Simulation summary

Pd [Fm-3m] by WC (remark: doubtful) => density of electronic states g(E) within roughly 0.4 eV on either side of the Fermi level 1.609 states/eV per atom
TiInN<sub>2</sub> [P4/nmm, No. 129], superlattice, 2/2 stacking by DFT (PBE) => density of electronic states g(E) within roughly 0.4 eV on either side of the Fermi level 0.268 states/eV per atom
fcc La by r2SCAN meta-GGA => density of electronic states g(E) within roughly 0.4 eV on either side of the Fermi level 1.639 states/eV per atom
rocksalt HfN by DFT (PBEsol) => density of electronic states g(E) within roughly 0.4 eV on either side of the Fermi level 0.296 states/eV per atom, Drude ħω_p (rms average over x, y and z) 9.319 eV, directionally averaged resistivity–mean free path product 6.507 10⁻¹⁶ Ω m² [expt.: HfN (Fm-3m): plasma energy = 7.3 eV (film, 295 K, Drude-Lorentz fit to published optical spectra)]
Y<sub>2</sub>HfB<sub>6</sub> [R-3m, No. 166] by DFT (PBEsol) => density of electronic states g(E) within roughly 0.4 eV on either side of the Fermi level 0.266 states/eV per atom, modulus of rigidity (Hill average) 191.8 GPa, polycrystalline Young's modulus (Hill) 436.1 GPa, highest zone-center phonon frequency of the computed cell 753.1 cm-1, ΔH<sub>mix</sub> relative to YB<sub>2</sub> (P6/mmm) and HfB<sub>2</sub> (P6/mmm) 33.10 meV per atom, Poisson's ratio ν<sub>H</sub> in the Hill approximation 0.137
RuC2 [Pmmn] by DFT (PBE) (remark: doubtful: it relaxed to a cell whose proportions differ from the given one's by over 8%) => density of electronic states g(E) within roughly 0.4 eV on either side of the Fermi level 0.608 states/eV per atom
LaPb3 [Pm-3m] by optB88-vdW => density of electronic states g(E) within roughly 0.4 eV on either side of the Fermi level 0.612 states/eV per atom
ordered Zr<sub>0.5</sub>Ti<sub>0.5</sub>C [P4/mmm, No. 123] by MS2 => density of electronic states g(E) within roughly 0.4 eV on either side of the Fermi level 0.148 states/eV per atom
In<sub>3</sub>Sn [I4/mmm, No. 139] by DFT (PBEsol) (remark: doubtful: the k-mesh, or the interpolation on it, may be too coarse) => density of electronic states g(E) within roughly 0.4 eV on either side of the Fermi level 0.447 states/eV per atom
CaCd [R-3m, No. 166] by r2SCAN meta-GGA => density of electronic states g(E) within roughly 0.4 eV on either side of the Fermi level 0.579 states/eV per atom
Ni<sub>2</sub>RuGa<sub>3</sub> [P-3m1, No. 164] by DFT (PBE) => density of electronic states g(E) within roughly 0.4 eV on either side of the Fermi level 0.547 states/eV per atom
FeAg [P4/mmm, No. 123] by DFT (PBEsol) => density of electronic states g(E) within roughly 0.4 eV on either side of the Fermi level 0.909 states/eV per atom, spin polarisation near the Fermi level -66.92 %, largest local magnetic moment (spin contribution) 2.799 μB
Ir<sub>3</sub>Pd [Pm-3m, No. 221] by PW91 => density of electronic states g(E) within roughly 0.4 eV on either side of the Fermi level 1.418 states/eV per atom
A15 Nb<sub>3</sub>Sn by DFT (PBEsol) => density of electronic states g(E) within roughly 0.4 eV on either side of the Fermi level 1.075 states/eV per atom
hcp Li by LAK => density of electronic states g(E) within roughly 0.4 eV on either side of the Fermi level 0.421 states/eV per atom
Nb [Im-3m] by DFT (PBEsol) => density of electronic states g(E) within roughly 0.4 eV on either side of the Fermi level 1.338 states/eV per atom
β-Sn [I4<sub>1</sub>/amd, No. 141] by DFT (PBEsol) => density of electronic states g(E) within roughly 0.4 eV on either side of the Fermi level 0.481 states/eV per atom
B2 RuAl by DFT (PBEsol) => density of electronic states g(E) within roughly 0.4 eV on either side of the Fermi level 0.729 states/eV per atom, modulus of rigidity (Hill average) 116.3 GPa, polycrystalline Young's modulus (Hill) 296.9 GPa, C<sub>11</sub> 342.2 GPa, C<sub>12</sub> 160.5 GPa, C<sub>44</sub> 137.2 GPa [expt.: shear modulus = 106 GPa (polycrystal, experimental column of Table 8), Young's modulus = 267 GPa (B2)]
Ag [Fm-3m, No. 225] by DFT (PBEsol) => density of electronic states g(E) within roughly 0.4 eV on either side of the Fermi level 0.301 states/eV per atom, modulus of rigidity (Hill average) 35.34 GPa, polycrystalline Young's modulus (Hill) 96.41 GPa, C<sub>11</sub> 142.7 GPa, C<sub>12</sub> 105.9 GPa, C<sub>44</sub> 54.61 GPa [expt.: shear modulus = 30.3 GPa (293 K, isotropic aggregate), Young's modulus = 81 GPa (fcc, 293 K), C11 = 123 GPa, C12 = 93 GPa (cubic, single crystal, 298 K, adiabatic), C44 = 46.12 GPa (fcc, single crystal, 300 K)]
InW [Pm-3m, No. 221] by DFT (PBEsol) => density of electronic states g(E) within roughly 0.4 eV on either side of the Fermi level 0.896 states/eV per atom, highest zone-center phonon frequency of the computed cell 196.7 cm-1, mixing enthalpy (reference states: W and In, both in space group Im-3m) 906.4 meV per atom
AlRh [R-3m, No. 166] by DFT-LDA => density of electronic states g(E) within roughly 0.4 eV on either side of the Fermi level 0.338 states/eV per atom
hcp Mg [P63/mmc] by r2SCAN meta-GGA (remark: doubtful) => density of electronic states g(E) within roughly 0.4 eV on either side of the Fermi level 0.325 states/eV per atom
pyrite-type FeTe2 [Pa-3] by TPSS (remark: doubtful) => density of electronic states g(E) within roughly 0.4 eV on either side of the Fermi level 0.241 states/eV per atom
La<sub>2</sub>PSe [P4/mmm, No. 123] by DFT (PBEsol) => density of electronic states g(E) within roughly 0.4 eV on either side of the Fermi level 0.380 states/eV per atom, modulus of rigidity (Hill average) 44.35 GPa, polycrystalline Young's modulus (Hill) 112.2 GPa, highest zone-center phonon frequency of the computed cell 222.5 cm-1, ΔH<sub>mix</sub> relative to LaSe (Fm-3m) and LaP (Fm-3m) -46.96 meV per atom, Poisson's ratio ν<sub>H</sub> in the Hill approximation 0.265
NbAu<sub>7</sub> [Im-3m, No. 229] by DFT-LDA (remark: doubtful) => density of electronic states g(E) within roughly 0.4 eV on either side of the Fermi level 0.980 states/eV per atom
ThCr2Si2-type ScCo<sub>2</sub>Si<sub>2</sub> by DFT (PBEsol) => density of electronic states g(E) within roughly 0.4 eV on either side of the Fermi level 0.553 states/eV per atom, modulus of rigidity (Hill average) 97.49 GPa, polycrystalline Young's modulus (Hill) 245.9 GPa, C<sub>11</sub> 272.2 GPa, C<sub>12</sub> 124.9 GPa, C<sub>13</sub> 112.1 GPa
B1 TaC by DFT (PBE) (remark: doubtful) => density of electronic states g(E) within roughly 0.4 eV on either side of the Fermi level 0.320 states/eV per atom
rutile-type RuO<sub>2</sub> by DFT (PBEsol) => density of electronic states g(E) within roughly 0.4 eV on either side of the Fermi level 0.688 states/eV per atom, modulus of rigidity (Hill average) 97.16 GPa, polycrystalline Young's modulus (Hill) 261.7 GPa, C<sub>11</sub> 313.6 GPa, C<sub>12</sub> 270.1 GPa, C<sub>13</sub> 216.8 GPa
Zr<sub>2</sub>NbB<sub>6</sub> [R-3m, No. 166] by DFT (PBE) => density of electronic states g(E) within roughly 0.4 eV on either side of the Fermi level 0.203 states/eV per atom, ΔH<sub>mix</sub> relative to ZrB<sub>2</sub> (P6/mmm) and NbB<sub>2</sub> (P6/mmm) -2.553 meV per atom
Co<sub>3</sub>RuAl<sub>4</sub> [Im-3m, No. 229] by DFT (PBEsol) => density of electronic states g(E) within roughly 0.4 eV on either side of the Fermi level 0.368 states/eV per atom, modulus of rigidity (Hill average) 132.2 GPa, polycrystalline Young's modulus (Hill) 325.2 GPa, highest zone-center phonon frequency of the computed cell 424.6 cm-1, ΔH<sub>mix</sub> relative to RuAl (Pm-3m) and CoAl (Pm-3m) -11.07 meV per atom, Poisson's ratio ν<sub>H</sub> in the Hill approximation 0.230
rocksalt TiN by DFT (PBE) => density of electronic states g(E) within roughly 0.4 eV on either side of the Fermi level 0.422 states/eV per atom
CaPd<sub>2</sub>P<sub>2</sub> [Fmmm, No. 69] by LAK => density of electronic states g(E) within roughly 0.4 eV on either side of the Fermi level 0.351 states/eV per atom